formula & space group & case & method & result & observed \\
\hline
AuI₂ & C2/m & - & r2SCAN+D4 & calculated energy band gap 0.8 eV & - \\
FeRhPtGa & I4̄m2 & - & r²SCAN & density ρ 12.69 g/cm3; energy above the convex hull of competing phases 9 meV atom⁻¹; E_coh 5.18 eV per atom; DOS at EF 0.23 per eV per atom & - \\
SrCaCoH5 & Imm2 & - & r²SCAN & E_form -0.5 eV per atom & - \\
NaSrP & P6̄2m & gap: HSE06, wavelength: 589, thickness: 500 & r²SCAN & calculated Kane energy parameter of the lowest vertical band-to-band transition 3.06 eV & - \\
GeAs₄Te₇ & P3̄m1 & - & optB86b-vdW & cell volume per atom 28 Å³ per atom & - \\
InAlO3 & C2/m & - & GGA-PBE & calculated energy band gap 2.4 eV & - \\
NiP₂ & Pnnm & - & GGA-PBE & cell volume per atom 14 Å³ per atom & NiP2 (C2/c): volume = 14.59 Å³/atom (diffraction) \\
AgTaO₃ & R3̄c & - & r²SCAN & modulus of elasticity in shear 74 GPa; elastic modulus (E) 196 GPa & - \\
SrNi2Si2 & I4/mmm & no spin & r²SCAN & cell volume per atom 17 Å³ per atom & - \\
ilmenite MgSnO₃ & - & - & vdW-DF-cx & density ρ 5.56 g/cm3; energy above the convex hull of competing phases -2 meV atom⁻¹ & - \\
Mn3FeSiAs & Pmm2 & - & r²SCAN & cell volume per atom 14 Å³ per atom & - \\
Li₁₅Gd₂Cu₃ & P4/mmm & - & r²SCAN & highest magnetic moment on any atom 7.17 μB; magnetic polarization J 0.00 T; absolute spin polarisation at the Fermi level 0.0 %; energy gain of the FM state over the most stable alternative spin configuration -39 meV per magnetic atom & - \\